Relaxed structures from a DFT study of interstitial Au in MoSi2 (P6222)

They can include metastable forms and reference structures, such as a clean host or a free molecule. Learned potentials proposed many of the starting structures, and made any amorphous part.

A periodic cell (AuMo24Si48, charge -3, net moment 2 μB), relaxed in DD-RSH-CAM with forces of up to 0.17 eV/Å left:
73
Lattice="0 -7.9397 -6.5772 0 -7.9397 6.5772 -9.1679 0 -6.5772" pbc="T T T"
Au -9.046 -8.005 -12.031
Si -7.535 -8.715 -10.532
Si -5.738 -8.625 -8.772
Si -8.06 -7.247 -8.686
Mo -5.693 -5.943 -8.74
Si -7.965 -4.579 -8.731
Mo -8.085 -9.889 -8.532
Si -8.93 -14.243 -6.884
Mo -2.363 -8.014 -6.664
Si -6.774 -13.216 -6.562
Mo -4.576 -11.908 -6.559
Si -4.597 -9.232 -6.602
Si -4.569 -6.646 -6.6
Si -6.861 -5.253 -6.563
Mo -4.553 -4.024 -6.583
Si -6.864 -2.62 -6.63
Mo -9.155 -11.912 -6.543
Si -6.841 -10.627 -6.532
Mo -6.874 -7.905 -6.532
Si -9.153 -6.619 -6.542
Mo -5.563 -1.928 -4.602
Si -5.672 -15.189 -4.443
Si -7.959 -11.282 -4.372
Mo -5.673 -9.922 -4.403
Si -3.479 -8.65 -4.403
Si -8.012 -8.567 -4.411
Si -5.687 -7.258 -4.402
Mo -3.427 -5.952 -4.404
Mo -8.001 -5.925 -4.374
Si -1.111 -4.67 -4.383
Si -5.756 -4.539 -4.412
Si -3.38 -3.333 -4.416
Si -7.988 -3.226 -4.372
Si -5.726 -12.56 -4.337
Si -3.43 -11.271 -4.35
Mo -1.232 -9.986 -4.265
Mo -7.921 -13.804 -4.231
Si -1.48 -7.282 -4.074
Mo -7.994 -9.887 -2.334
Si -8.002 -7.298 -2.278
Mo -5.655 -5.878 -2.269
Si -3.498 -15.242 -2.211
Mo -1.163 -13.873 -2.248
Si -3.417 -12.589 -2.176
Si -1.192 -11.274 -2.153
Si -5.727 -11.25 -2.175
Mo -3.439 -9.935 -2.164
Si -5.648 -8.574 -2.245
Si -3.454 -7.274 -2.172
Si -7.942 -4.557 -2.211
Si -3.438 -4.597 -2.196
Si -5.739 -3.251 -2.229
Si -1.178 -3.327 -2.229
Mo -3.491 -2.009 -2.232
Si -1.109 -8.621 -2.107
Mo -1.184 -5.899 -2.115
Si -0.202 -1.682 -0.381
Mo -6.709 -7.849 -0.191
Si -4.526 -9.184 -0.074
Si -2.262 -13.263 0.001
Si -2.288 -10.638 0.011
Mo -2.259 -7.907 0.008
Si -4.545 -6.602 -0.03
Si -2.311 -5.25 0.026
Si -2.353 -2.693 0.012
Si -0.026 -9.191 0.07
Mo -0.041 -4.012 0.067
Mo -1.156 -9.916 2.177
Si -3.426 -8.567 2.159
Si -1.129 -7.252 2.168
Mo -3.437 -5.942 2.184
Si -1.167 -4.599 2.219
Si -1.128 -8.536 4.297

A periodic cell (AuMo24Si48, charge -1, net moment 2 μB), relaxed in DD-RSH-CAM with forces of up to 0.12 eV/Å left:
73
Lattice="0 -7.9397 -6.5772 0 -7.9397 6.5772 -9.1679 0 -6.5772" pbc="T T T"
Si -8.072 -8.573 -10.989
Si -6.163 -8.57 -9.116
Mo -8.079 -9.926 -8.759
Mo -5.856 -5.878 -8.845
Si -8.028 -4.602 -8.808
Si -8.134 -7.227 -8.74
Au -4.6 -7.966 -7.663
Si -9.162 -14.589 -6.566
Si -6.891 -13.182 -6.589
Si -6.853 -10.55 -6.569
Si -6.995 -5.247 -6.593
Mo -4.594 -3.948 -6.555
Si -6.898 -2.675 -6.591
Si -9.166 -1.311 -6.554
Mo -2.183 -8.007 -6.468
Mo -7.012 -7.874 -6.474
Si -4.372 -9.637 -6.206
Si -4.835 -6.29 -6.229
Si -5.709 -15.155 -4.455
Mo -5.772 -2.006 -4.473
Mo -8.057 -13.872 -4.414
Si -5.779 -12.526 -4.401
Si -8.025 -11.235 -4.405
Mo -1.125 -9.955 -4.354
Si -8.086 -8.588 -4.353
Si -1.111 -7.287 -4.367
Mo -8.082 -5.921 -4.354
Si -1.152 -4.633 -4.407
Si -8.05 -3.325 -4.377
Si -3.397 -3.338 -4.388
Si -3.418 -11.284 -4.347
Mo -5.766 -9.886 -4.268
Si -3.431 -8.554 -4.302
Si -5.784 -7.32 -4.298
Mo -3.427 -5.931 -4.321
Si -5.803 -4.587 -4.334
Si -3.04 -15.242 -2.524
Mo -3.327 -2.067 -2.279
Mo -1.113 -13.901 -2.169
Si -3.473 -12.624 -2.175
Si -5.792 -11.267 -2.189
Si -1.222 -11.291 -2.184
Mo -8.067 -9.929 -2.165
Mo -3.456 -9.937 -2.174
Si -5.732 -8.582 -2.152
Si -1.147 -8.611 -2.175
Si -8.053 -7.276 -2.174
Si -3.475 -7.288 -2.163
Mo -5.754 -5.959 -2.191
Mo -1.145 -5.966 -2.188
Si -7.979 -4.593 -2.184
Si -3.4 -4.618 -2.199
Si -5.724 -3.257 -2.176
Si -1.162 -3.342 -2.226
Mo -4.536 -4.026 -0.052
Si -2.322 -13.268 0
Mo -0.006 -11.905 -0.017
Si -2.284 -10.63 -0.004
Si -4.611 -9.229 -0.023
Si -0.022 -9.234 0.016
Mo -2.308 -7.955 0.003
Mo -6.882 -7.924 0
Si -4.576 -6.655 -0.033
Si -0.034 -6.633 0.023
Si -2.288 -5.27 -0.023
Mo -0.006 -3.977 -0.006
Si -2.208 -2.706 -0.016
Si -3.489 -8.649 2.132
Mo -3.438 -5.937 2.105
Mo -1.13 -9.944 2.163
Si -1.13 -7.305 2.17
Si -1.157 -4.614 2.195
Si -1.069 -8.657 4.415

A periodic cell (AuMo24Si48, charge -3), relaxed in DD-RSH-CAM with forces of up to 0.20 eV/Å left:
73
Lattice="0 -7.9397 -6.5772 0 -7.9397 6.5772 -9.1679 0 -6.5772" pbc="T T T"
Au -9.017 -7.994 -12.015
Si -7.519 -8.717 -10.522
Si -5.734 -8.617 -8.775
Si -8.059 -7.249 -8.679
Mo -5.685 -5.947 -8.725
Si -7.955 -4.579 -8.728
Mo -8.076 -9.891 -8.528
Si -8.937 -14.247 -6.882
Mo -2.36 -8.003 -6.661
Mo -9.158 -11.913 -6.554
Mo -4.577 -11.906 -6.557
Si -4.606 -9.229 -6.598
Si -4.569 -6.647 -6.599
Si -6.849 -5.256 -6.565
Mo -9.153 -3.983 -6.589
Mo -4.545 -4.018 -6.584
Si -6.852 -2.613 -6.622
Si -6.775 -13.265 -6.523
Si -6.843 -10.641 -6.526
Mo -6.876 -7.905 -6.523
Si -9.155 -6.618 -6.549
Mo -5.552 -1.926 -4.602
Si -5.707 -15.17 -4.485
Si -7.974 -11.283 -4.36
Mo -5.693 -9.917 -4.387
Si -8.026 -8.583 -4.399
Si -3.475 -8.643 -4.4
Si -5.685 -7.259 -4.404
Mo -3.427 -5.95 -4.41
Mo -8.023 -5.91 -4.387
Si -1.108 -4.668 -4.38
Si -5.758 -4.53 -4.413
Si -3.379 -3.332 -4.417
Si -7.989 -3.221 -4.374
Si -5.742 -12.562 -4.332
Si -3.427 -11.277 -4.349
Mo -1.208 -10.001 -4.275
Mo -7.94 -13.773 -4.172
Si -1.464 -7.252 -4.082
Mo -1.16 -13.884 -2.252
Mo -8.006 -9.95 -2.279
Si -5.637 -8.589 -2.252
Si -7.999 -7.302 -2.28
Mo -5.66 -5.883 -2.285
Si -3.506 -15.236 -2.213
Si -3.412 -12.593 -2.175
Si -5.72 -11.256 -2.168
Si -1.184 -11.274 -2.153
Mo -3.427 -9.938 -2.176
Si -3.447 -7.273 -2.174
Si -7.93 -4.56 -2.201
Si -3.446 -4.6 -2.198
Si -1.203 -3.336 -2.238
Si -5.741 -3.249 -2.226
Mo -3.487 -2.008 -2.229
Si -1.107 -8.621 -2.121
Mo -1.203 -5.906 -2.1
Si -0.237 -1.64 -0.358
Mo -6.686 -7.88 -0.246
Si -4.512 -9.185 -0.082
Si -2.254 -13.259 0.001
Si -2.285 -10.636 0.009
Mo -2.252 -7.912 0.009
Si -4.552 -6.619 -0.041
Si -2.311 -5.251 0.025
Si -2.376 -2.682 0.016
Si -0.028 -9.187 0.066
Mo -1.154 -9.914 2.179
Si -3.435 -8.557 2.152
Si -1.13 -7.251 2.166
Mo -3.441 -5.935 2.18
Si -1.159 -4.589 2.212
Si -1.164 -8.535 4.292

A periodic cell (AuMo24Si48, net moment 1 μB), relaxed in HSE06:
73
Lattice="0 -7.9397 -6.5772 0 -7.9397 6.5772 -9.1679 0 -6.5772" pbc="T T T"
Si -8.064 -8.554 -11.004
Si -6.129 -8.538 -9.123
Mo -5.839 -5.872 -8.858
Mo -8.042 -9.903 -8.788
Si -8.118 -7.209 -8.763
Si -8.017 -4.583 -8.82
Au -4.586 -7.95 -7.659
Si -9.153 -14.582 -6.582
Si -6.875 -13.165 -6.605
Mo -9.161 -11.89 -6.616
Si -6.838 -10.53 -6.582
Si -6.978 -5.217 -6.593
Mo -9.159 -3.957 -6.591
Si -6.88 -2.652 -6.598
Si -9.154 -1.3 -6.569
Mo -2.18 -7.997 -6.489
Mo -6.993 -7.845 -6.492
Si -4.36 -9.627 -6.218
Si -4.821 -6.269 -6.245
Si -5.703 -15.123 -4.469
Mo -5.745 -1.986 -4.458
Mo -8.047 -13.854 -4.434
Si -5.774 -12.502 -4.416
Si -3.411 -11.26 -4.357
Si -8.011 -11.215 -4.417
Mo -1.111 -9.941 -4.358
Si -8.069 -8.565 -4.369
Si -1.1 -7.272 -4.385
Mo -8.065 -5.899 -4.36
Si -1.138 -4.617 -4.421
Si -8.034 -3.305 -4.391
Si -3.372 -3.322 -4.405
Mo -5.758 -9.864 -4.278
Si -3.426 -8.537 -4.316
Si -5.766 -7.299 -4.311
Mo -3.41 -5.913 -4.344
Si -5.782 -4.571 -4.345
Si -3.047 -15.241 -2.535
Mo -3.313 -2.034 -2.295
Mo -1.126 -13.882 -2.204
Si -3.454 -12.594 -2.185
Si -1.21 -11.27 -2.199
Si -5.78 -11.246 -2.202
Mo -8.05 -9.909 -2.179
Mo -3.44 -9.917 -2.187
Si -5.72 -8.561 -2.165
Si -1.13 -8.587 -2.189
Si -8.04 -7.259 -2.188
Si -3.458 -7.266 -2.18
Mo -5.739 -5.935 -2.207
Mo -1.13 -5.948 -2.206
Si -7.964 -4.575 -2.199
Si -3.381 -4.601 -2.217
Si -1.142 -3.322 -2.239
Si -5.715 -3.245 -2.186
Mo -4.52 -4.016 -0.076
Si -2.309 -13.249 -0.018
Mo -4.582 -11.866 0.006
Si -2.269 -10.612 -0.021
Si -4.595 -9.207 -0.039
Si -0.005 -9.204 -0.002
Mo -6.868 -7.915 -0.009
Mo -2.294 -7.924 -0.01
Si -4.562 -6.637 -0.049
Si -0.019 -6.607 0.005
Si -2.275 -5.255 -0.034
Si -2.199 -2.698 -0.018
Mo -1.109 -9.925 2.14
Si -3.462 -8.644 2.113
Mo -3.424 -5.91 2.124
Si -1.107 -7.285 2.152
Si -1.142 -4.596 2.18
Si -1.054 -8.638 4.39
